Simulation summary

## Mg1 O5 V2 [Cmcm]
Hartree-Fock results
largest single-site spin moment (m_max): 0.856 μ_B

## LiCrGe2O6 [C2/c], (001) surface, 10.2 Å film
PBEsol+U results
largest single-site spin moment (m_max): 2.976 μ_B

## Ba2 H1 O6 Os1 [Cm]
mTASK results
remark: not the ground state
largest single-site spin moment (m_max): 0.690 μ_B

## Ba1 Fe2 O8 P2 [R-3]
MS-B86bl results
largest single-site spin moment (m_max): 3.645 μ_B
observed: ordered moment 5 μB (for Fe, powder neutron diffraction)

## Mn1 Rh2 S4 [I41/amd]
GGA-PBEsol results
largest single-site spin moment (m_max): 3.576 μ_B

## Ca2 O4 V1, (010) thin film, about 14 Å thick (on the ordered crystal's own axes), with Sr for the outermost Ca
HSE12s results
largest single-site spin moment (m_max): 0.869 μ_B

## B2 Fe1 In1 O6 [R-3]
MN15-L results
remark: not the ground state
largest single-site spin moment (m_max): 4.349 μ_B

## Cr1 O4 Pd1 [I41md], (110)-oriented surface, 6.7 Å film
r²SCAN+rVV10 results
largest single-site spin moment (m_max): 1.699 μ_B

## Fe1 O6 Sr2 Ta1 [Fm-3m], nitrogen replacing oxygen, 1 in 24
r²SCAN results
remark: not the ground state
largest single-site spin moment (m_max): 4.065 μ_B

## Ca2 Cr1 O6 Ta1 [C2/m], titanium replacing chromium, 1 in 4
DD-r²SCANH results
remark: not the ground state
largest single-site spin moment (m_max): 2.578 μ_B

## B1 Cr1 F6 In1 [P1]
GGA-PBEsol results
largest single-site spin moment (m_max): 3.066 μ_B

## SrBeF4 [P21/c], Ga substituting for Be, 1 in 8
HSE results
remark: doubtful: two programs disagree under PBEsol
largest single-site spin moment (m_max): 0.172 μ_B

## FeAlO4 [I41md], (100) surface, 9.3 Å film
r²SCAN results
remark: not the ground state
largest single-site spin moment (m_max): 2.822 μ_B

## AgFeS2 [I-42d]
TM results
largest single-site spin moment (m_max): 3.247 μ_B

## Ag2Cr3TaS8 [P2/m]
GGA-PBEsol results
remark: not the ground state
largest single-site spin moment (m_max): 2.677 μ_B

## Cd4 Mn1 S4 Se1 [I-4], (100)-oriented surface, 18.3 Å film
GGA-PBEsol results
largest single-site spin moment (m_max): 4.135 μ_B

## elpasolite-type K2LiFeF6
PBEsol+U results
largest single-site spin moment (m_max): 4.267 μ_B

## Co2 Ni1 Rb2 S4 [Fmmm], (110)-oriented surface, 7.3 Å film
r²SCAN results
largest single-site spin moment (m_max): 1.732 μ_B

## KNaSmTaO5 [P4/nmm], (100) surface, 5.7 Å film
GGA-PBEsol results
largest single-site spin moment (m_max): 4.897 μ_B

## Ag1 F6 K1 Ru1 [P312], neutral helium interstitial defect, 27-atom cell
r²SCAN+rVV10 results
remark: doubtful: the cells may differ in a second way, such as a distortion that only some of them made, so their differences needn't come from the stated change
largest single-site spin moment (m_max): 1.320 μ_B

## elpasolite K2NaCuF6
HSE results
remark: not the ground state
largest single-site spin moment (m_max): 1.248 μ_B

## MnTeMoO6 [P21212], sheet, 2 layers
r²SCAN+rVV10 results
remark: not the ground state
largest single-site spin moment (m_max): 4.338 μ_B

## wolframite-type FeMoO4, (001)-oriented surface, 9.8 Å film
HISS results
largest single-site spin moment (m_max): 3.532 μ_B

## O8 Ti1 V1 W2 [Imm2], (100)-oriented surface, 10.1 Å film
HSE results
largest single-site spin moment (m_max): 1.266 μ_B

## Mn1 Se3 Sn4 Te2 [Cm]
r²SCAN0 results
largest single-site spin moment (m_max): 4.574 μ_B

## α-Mn2O3 [Ia-3]
PBEsol+SOC results
largest single-site spin moment (m_max): 3.754 μ_B
highest atom-resolved orbital moment m_L in absolute value: 0.016 μ_B
observed: Mn2O3 (Pbca): ordered moment 3.1 μB (for Mn, 2 K, neutron powder diffraction)

## Ag2 Co2 O6 Te1 [C2/m]
HSE results
largest single-site spin moment (m_max): 2.709 μ_B

## cubic CsMnCl3
MS0 results
largest single-site spin moment (m_max): 4.475 μ_B

## perovskite CuSeO3 [Pnma]
mTASK results
largest single-site spin moment (m_max): 0.684 μ_B
observed: CuSeO3 (monoclinic, P21/c): ordered moment 0.46 μB (for Cu, 1.5 K, neutron diffraction)

## LaMoO4 [I41/amd]
DFT-LDA results
largest single-site spin moment (m_max): 0.621 μ_B

## melilite-type Ba2CuGe2O7, (100)-oriented surface, 12.7 Å film
GGA-PBEsol results
largest single-site spin moment (m_max): 0.533 μ_B

## Cl1 K1 Mo1 O5 P1 [P4/nmm], (100)-oriented surface, 9.7 Å film
r²SCAN results
largest single-site spin moment (m_max): 0.491 μ_B